crystal; symmetry; case; method; remark; result; lab value
Be8GeSi7As4P12; P1, no. 1; -; DFT-HSE06; -; net moment 0.0 μB/atom; -
In27SbP26; F-43m, no. 216; -; r2SCAN+rVV10; -; volume 26 Å³/atom; -
YInSe3; R3m, no. 160; -; r2SCAN+rVV10; -; energy of formation -1.4 eV/atom; -
Bi3ScS6; R-3, no. 148; V_Bi^0; r2SCAN+rVV10; -; change of the net moment by a vacancy 0.83 μB; -
Pt15AlSn4; P4/mmm, no. 123; -; DFT-r2SCAN; -; volume 16 Å³/atom; -
CdSc2S4; Fd-3m, no. 227; -; DFT-r2SCAN; -; "density 3.51 g/cm³; energy above competing phases -21 meV/atom; cohesive energy 4.81 eV/atom"; -
CoGa2F9; C2/m, no. 12; -; DFT-r2SCAN; -; "largest atomic moment 3.10 μB; magnetisation 0.00 T; lead of parallel spins over the best other order -11 meV per magnetic atom"; -
AlSiTe3; P-31m; (0001) surface; DFT-r2SCAN; -; surface energy 0.0 J/m2; -
Zr15WO32; I-42m; -; DFT-r2SCAN; -; volume 11 Å³/atom; -
SrPdAl6; P4/mmm, no. 123; -; DFT-r2SCAN; -; bulk modulus 78 GPa; -
TiAg3; Pmmn; (121) surface; DFT-r2SCAN; -; surface energy 1.2 J/m2; -
Mg2HgZnSe4; I-42m, no. 121; -; r2SCAN+rVV10; -; energy of formation -1.0 eV/atom; -
Tb2Rh3Ge; R-3m, no. 166; -; DFT-r2SCAN; 4f moments left out; net moment 0.0 μB/atom; -
RbSbSe2; P-1; -; G0W0 with spin-orbit coupling; -; calculated band gap 2.7 eV; -
In2TeS4; I4/m, no. 87; -; DFT-HSE06; -; calculated band gap 2.4 eV; -
(10-1)-oriented Ti2V4O9 surface; C2/c, no. 15; -; r2SCAN+U+rVV10; -; surface energy 1.6 J/m2; -
Hf11N12; P-1, no. 2; -; DFT-r2SCAN; -; "shear modulus 176 GPa; Young's modulus 431 GPa"; -
zircon-type terbium(III) arsenate; -; -; r2SCAN+rVV10; -; volume 13 Å³/atom; volume 13.33 Å³/atom (diffraction)
NiZnGa; Pnma, no. 62; -; DFT-r2SCAN; -; energy of formation -0.2 eV/atom; -
Ag2HgSiTe4; I-42m, no. 121; Ni_i; the study of a defect (r2SCAN, against HSE06's band edges); -; "defect's formation energy in mid-gap, under the growth that favours it 1.58 eV; interstitial's formation energy in mid-gap, from its element 0.91 eV"; -
Rb3Pd4F12; Im-3m; -; r2SCAN+rVV10; -; "largest atomic moment 0.90 μB; magnetisation 0.00 T; size of the spin polarisation at Fermi level 0.00 %; lead of parallel spins over the best other order -125 meV per magnetic atom"; -
(001)-oriented Sc3CoC4 surface; Immm, no. 71; slab: large; DFT-r2SCAN; -; adsorption energy of H by r2SCAN -0.54 eV; -
Ba2PtCu; Amm2; -; r2SCAN+rVV10; -; volume 30 Å³/atom; -
(100)-oriented HgCd2SeS2 surface; Imm2, no. 44; against: water; HSE06, as a correction to r2SCAN+rVV10; -; "ionisation energy by HSE06 6.31 eV; electron affinity by HSE06 5.10 eV"; -